* Sc3Si4Tb2 [#14]: r²SCAN (remark: 4f moments left out) magnetic moment 0.00 μB/atom
* AlN2Zr4 [#194]: revTPSS volume 16.3 Å³/atom
* EuOBr [P4/nmm]: r²SCAN volume 21.6 Å³/atom [expt.: volume = 20.57 Å³/atom (diffraction)]
* Bi3Gd5 [#193]: r²SCAN+rVV10 magnetic moment 0.00 μB/atom
* MgCdZn2Te4 [I-4]: DD-RSH-CAM with spin-orbit coupling theoretical band gap 2.44 eV
* double perovskite MgO6Pb2Te [#225]: HSE06 theoretical least direct gap 4.22 eV
* BeP2 [C2/c], Fe on P's site: r²SCAN, against HSE06's band edges defect's acceptor level, above the valence-band top 1.33 eV, defect's deepest level, from the nearer band edge 0.33 eV
* tristrontium magnesium disilicate [#15], Vac(Si)^0, silicon-rich environment: r²SCAN formation energy 13.05 eV
* FeIr2 [Immm], dilute Ti solute: r²SCAN heat of solution of Ti -2.14 eV, heat of solution of Ti at saturation 0.94 eV, change of volume by one atom of Ti 1.1 Å³
* Ag5Cd4Li(10-1) surface [#2]: r²SCAN work function 3.96 eV
* YNMO [#14]: r²SCAN formation energy -2.86 eV/atom
* Hg4SeTe3 [#215]: r²SCAN volume 34.0 Å³/atom
* CdHg3Te4 [#215], S(i): r²SCAN+rVV10, against HSE06's band edges defect's donor level, below the conduction-band bottom 0.30 eV, defect's deepest level, from the nearer band edge 0.03 eV
* Fe5Na3O9 [#15]: HSE06 largest atomic moment 4.02 μB, magnetisation 0.00 T, lead of parallel spins over the best other order -242 meV per magnetic atom
* BaBi3Fe3O12Ti [#146]: r²SCAN formation energy -1.94 eV/atom
* AgAsF6O2S [#14]: r²SCAN formation energy -1.81 eV/atom